Computed values

[PBEsol] BaPdAlSi₂ in I4mm, #107 (remark: without LO-TO splitting): highest zone-center phonon frequency = 306 cm-1
[rev-vdW-DF2] La2AgAuIn2Ga4 in C2 (remark: doubtful: it includes the strain energy of another functional's geometry): formation energy = -0.53 eV/atom
[r2SCAN+D4] CsRbAl₂S₄ in C2, #5: calculated band gap = 4.02 eV
[PET-OMAD-S (machine-learned potential)] InB₃Sb₂As₂ in R3m, #160 (remark: without LO-TO splitting): highest zone-center phonon frequency = 626 cm-1
[r2SCAN] RuAl₂ in Fm3̄m, #225: lowest optical phonon at the zone centre (negative if imaginary) = 259.0 cm⁻¹
[non-SCC DFTB (tight binding)] SiC (silicon carbide) in I2₁2₁2₁, #24, biaxially strained by +0.5% in the (001) plane: volume = 12.2 Å³/atom; vs lab value: unstrained SiC (R3m): volume = 10.35 Å³/atom (diffraction)
[HSE06] In₂Ga₄AlP₇ in Imm2, #44, -1% strain applied along the [100] axis: calculated smallest direct gap = 2.112 eV
[PBEsol] AlSnO₃ in P3̄1m, #162: formation energy = -2.23 eV/atom
[TASK] BaHfAs₂O₈ in C2/m, #12 (remark: doubtful): mean electron effective mass = 0.95 m_e
[MGGAC] CaMgSn₂O₆ in Imm2, #44: mean electron effective mass = 0.33 m_e
[r2SCAN+D3(BJ)] 4H-SnS2 in P63mc, at 3 GPa: calculated smallest direct gap = 1.761 eV; vs lab value: SnS2 (P-3m1) at ambient pressure: smallest direct gap = 2.88 eV (optical measurement)
[HSE06] CaSiF₆ (calcium fluorosilicate) in Fm3̄m, #225: calculated smallest direct gap = 9.669 eV, shear modulus (Hill average) = 28.38 GPa, Young's modulus (Hill average) = 74.46 GPa, elastic constant C11 = 167.1 GPa, elastic constant C12 = 15.24 GPa, elastic constant C44 = 12.56 GPa